Computed values

## VTiMoS6 (space group P3m1)
HSE06+D3(BJ) results
mean atomic volume: 16.9 Å³ per atom

## Ca8Co (space group Fm-3m)
DFT-PBEsol results
mean atomic volume: 36.3 Å³ per atom

## In4Ge3 (space group R-3m)
DFT (r2SCAN) results
mean atomic volume: 24.5 Å³ per atom

## Mg4Pd3Cu (space group Fmmm)
DFT-PBEsol results
mean atomic volume: 15.5 Å³ per atom

## SOCl2 (space group P21/c)
r2SCAN+D3(BJ) results
mean atomic volume: 23.0 Å³ per atom

## Ba2ZrS2Te2 (space group I4/mmm), -3% [001] uniaxial strain
DFT-PBEsol results
mean atomic volume: 29.7 Å³ per atom

## Ba2Pt4In3Ga (space group P-4m2)
DFT-PBEsol results
mean atomic volume: 23.2 Å³ per atom

## Ru3ZnSi2 (space group P4/mmm), at 9 GPa
SOGGA11 results
mean atomic volume: 12.6 Å³ per atom

## In4O3 (space group I4/mmm)
DFT-PBEsol results
mean atomic volume: 16.2 Å³ per atom

## AgCd2GaS4 (space group Pmn21), -4.5% biaxial strain in the (001) plane
MACE-MPA-0 (machine-learned potential) results
mean atomic volume: 23.0 Å³ per atom
experiment: unstrained AgCd2GaS4 (Pmn21): volume 23.30 Å³/atom (293 K, diffraction)

## VCoNiSi3 (space group R3m), +0.75% [1-100] uniaxial strain
DFT (r2SCAN) results
mean atomic volume: 13.0 Å³ per atom

## Pb4SSe2Te (space group P-4m2)
DFT-PBEsol results
mean atomic volume: 39.6 Å³ per atom

## SrB6 (space group Pm-3m)
DFT-PBEsol results
mean atomic volume: 10.4 Å³ per atom

## Cs2TlCl5 (space group I4mm)
PET-OMAD-S (machine-learned potential) results
mean atomic volume: 35.6 Å³ per atom
experiment: Cs2TlCl5 (Pnma): volume 32.49 Å³/atom (diffraction)

## beta-HgS (space group F-43m), (001)-plane biaxial strain: +0.75%
MS1 results
mean atomic volume: 26.3 Å³ per atom
experiment: unstrained HgS (F-43m): volume 25.05 Å³/atom (diffraction)

## LiLuS2 (space group R-3m), (0001)-plane biaxial strain: -1.5%
DFT (LDA) results
mean atomic volume: 17.7 Å³ per atom

## CdSc2S4 (space group R-3m)
r2SCAN+D3(BJ) results
mean atomic volume: 21.0 Å³ per atom

## Ir2NiCu2Al5 (space group Cm), (010)-plane biaxial strain: +1.5%
DFT (r2SCAN) results
mean atomic volume: 14.6 Å³ per atom

## ZrGeO4 (space group Cm)
optPBE-vdW results
mean atomic volume: 13.4 Å³ per atom
experiment: ZrGeO4 (I41/a): volume 10.41 Å³/atom (diffraction)

## MnPt2Co3 (space group C2/m), +0.75% [010] uniaxial strain
hybrid DFT (HSE06) results
remark: doubtful: the cell isn't fully relaxed
mean atomic volume: 14.0 Å³ per atom

## β-MoGe2, +1.5% [100] uniaxial strain
DFT-PBEsol results
mean atomic volume: 15.0 Å³ per atom
experiment: unstrained MoGe2 (Pnma): volume 15.65 Å³/atom (diffraction)

## TiO2 (space group P6222), started as P3221
DFT-PBEsol results
mean atomic volume: 19.7 Å³ per atom
experiment: TiO2 (P42/mnm): volume 10.38 Å³/atom (diffraction)

## Y2Mn2Ga2B (space group C2/m)
DFT-PBEsol results
mean atomic volume: 16.2 Å³ per atom

## Co2PtNi (space group Amm2), -4.5% biaxial strain in the (100) plane
DFT-PBEsol results
mean atomic volume: 11.0 Å³ per atom